BeCdZnTe3 in P3m1 / PBE / volume 29.3 Å³/atom
rhombohedral Cu$_3$TeS$_3$Cl in R3m, +1% (0001) biaxial strain / PBEsol (remark: without LO-TO splitting) / highest zone-center phonon frequency 343 cm-1; vs experimental value: unstrained Cu3TeS3Cl (R3m): highest zone-centre phonon 359 cm⁻¹ (powder, Raman)
AgCu2In in Pm / SevenNet-l3i5 (machine-learned potential) / bulk modulus 99 GPa
tetragonal Hf$_2$Ge in I4/mcm, +2% (001) biaxial strain / PBE / density of states within about 0.2 eV of the Fermi level 0.400 states/eV per atom / mean in-plane stress, positive in tension 4.938 GPa
rhombohedral ordered Ge$_{0.25}$Si$_{0.75}$ in R3m, under 3 GPa / LDA (remark: without LO-TO splitting) / highest zone-center phonon frequency 519 cm-1; vs experimental value: Ge0.25Si0.75 (diamond-type random alloy, Fd-3m): highest zone-centre phonon 502 cm⁻¹ (film, 300 K, Raman scattering)
tetragonal Ag$_3$MnO$_3$ in P4$_2$/mnm / PBE+U / lattice constant a 9.680 Å / lattice constant c 4.331 Å
tetragonal indium(II) telluride / r²SCAN / volume 33.3 Å³/atom; vs experimental value: InTe (Fm-3m): volume 29.22 Å³/atom (diffraction)
Gd2SeP in R-3m / r²SCAN (remark: doubtful: it includes the strain energy of another functional's geometry) / formation energy -1.99 eV/atom
monoclinic ordered PbZr$_{0.5}$Ti$_{0.5}$Se$_3$ in Cm / PBEsol / density 6.232 g/cm³ / mean distance to the nearest neighbour 2.537 Å / lattice constant a 10.56 Å / lattice constant b 10.09 Å / lattice constant c 5.137 Å / β of the conventional cell 90.78 °
SnSi3O8 in C2, +1.5% uniaxial strain along [010] / rigid-ion Morse (force field) / volume 15.0 Å³/atom
monoclinic ordered Zr$_{0.25}$Hf$_{0.75}$Si in Pm / PBE / density of states within about 0.2 eV of the Fermi level 0.231 states/eV per atom
Sn4ZnS5 in I4/mmm / r²SCAN / density 4.688 g/cm³ / mean distance to the nearest neighbour 2.488 Å / lattice constant a 4.068 Å / lattice constant c 29.98 Å / mean distance from the S site to its first shell of neighbours 2.842 Å